First-principles data

Experiment gives Si3N4 (P31c) a formation enthalpy of -850.9 kJ/mol (α). r²SCAN predicts that α-Si3N4 has a formation energy of -1.28 eV/atom.
PBEsol predicts that trigonal KPd3Bi4 (P-3m1) has a phonon-limited resistivity along the most conductive direction at 300 K of 24.84 uOhm cm, a ratio of the resistivity along the least conductive direction to that along the most conductive of 4.90, a resistivity due to phonon scattering at 77 K, calculated with Ziman's formula of 7.66 uOhm cm, a relative temperature coefficient of the electron-phonon resistivity, d(ln ρ)/dT, at 300 K of 0.34 % per K, a Drude scattering time τ at 300 K of 9.0 fs and an unscreened plasma energy ħω_p calculated with the PBEsol functional of 4.01 eV.
HSE06 predicts that rhombohedral Li2Tm3PS4 (R-3m) (remark: 4f levels left out) has a calculated energy band gap of 1.36 eV.
r²SCAN+rVV10 gives rhombohedral Sr4Cd3Se7 (R3) an average volume per atom of 27.2 A^3/atom.
PBEsol gives orthorhombic K2AgBi (Cmcm) (temperature: 600, doping: 19) an electron inertial (conductivity) effective mass at 600 K for n = 10¹⁹ cm⁻³ of 0.24 m₀, a complexity factor at 600 K under 10¹⁹ cm⁻³ electron doping of 0.9, a doping-optimised n-type power factor along the most favourable axis at 600 K for a 10 fs scattering time of 23.6 μW/(cm K²), a transport effective mass at a hole density of 10¹⁹ cm⁻³ and 600 K of 1.84 m₀, a Nv*K* for 10¹⁹ holes/cm³ at T = 600 K of 4.0 and a maximum p-type power factor along the best axis at 600 K (τ = 10 fs) of 81.1 μW/(cm K²).
r²SCAN+rVV10 predicts that monoclinic SrGeS2 (P21/c) has an average volume per atom of 24.3 A^3/atom.
r²SCAN predicts that tetragonal ThSb2 (I4/mmm) has an intrinsic resistivity at 300 K of 26.1 uOhm cm.
PBEsol, at 300 K with vibrations gives hexagonal Zr5CuSb3 (P63/mcm) a PBEsol volume at 300 K including vibrational effects of 20.33 A^3/atom.
r²SCAN gives monoclinic LaTiVO6 (Cm) a net magnetic moment μ of 0.00 μ_B/atom.
r²SCAN+rVV10 gives orthorhombic MgCuGa (Pnma) a mean absorption cross section per unit volume of a small sphere in water at wavelengths from 700 to 1350 nm of 3.1 μm² per μm³ and a mean absorption cross section per unit volume of a small sphere in water at wavelengths from 400 to 700 nm of 11.9 μm² per μm³.
HSE06 predicts that orthorhombic BeCN2 (Cmc21) has a low-frequency dielectric constant of 8.8.
r²SCAN predicts that B2 NiGa (Pm-3m) has a fraction of incident solar radiation absorbed by a flat surface of 39 %, a plasmonic quality factor −ε1/ε2 at 555 nm of 0.00, an optical reflectance for 555 nm light of 44 %, a T_vis (daylight, 10 nm thick film) of 34 %, a variation of reflectance R with polarisation at 555 nm of 0 points and a ratio of the two largest principal plasma energies (smaller/larger) of 1.
r²SCAN gives cubic LiCuH3 (Pm-3m) a calculated density of 3.28 g/cm³, a decomposition energy (negative if stable) of 91 meV atom⁻¹, a cohesive energy per atom of 2.59 eV/atom and a density of states at the Fermi level of 0.10 per eV per atom.
In the lab, YVO4 (I41/a) shows a highest zone-centre phonon of 829 cm⁻¹ (Raman). r²SCAN gives scheelite-type YVO4 (I41/a) a highest Γ-point phonon frequency without LO–TO splitting of 847 1/cm, a Raman shift of the strongest line from 120 to 400 cm⁻¹ of 349 1/cm, a differential Raman cross-section per unit volume of the most intense peak between 120 and 400 cm⁻¹ of 301.9 10⁻⁹ per cm and steradian, a Raman efficiency summed over all non-longitudinal modes between 120 and 400 cm⁻¹ of 822.2 10⁻⁹ per cm and steradian and an area of the dominant Raman band in the 120–400 cm⁻¹ window normalised to the whole-spectrum area of 19 %.
r²SCAN+rVV10 gives NaIn2AlTe4 (I222) a low-frequency dielectric constant of 39.1.
r²SCAN, from the optical spectrum gives cubic Sc6Ir7Al16 (Fm-3m) a Drude plasma frequency of 2.06 eV.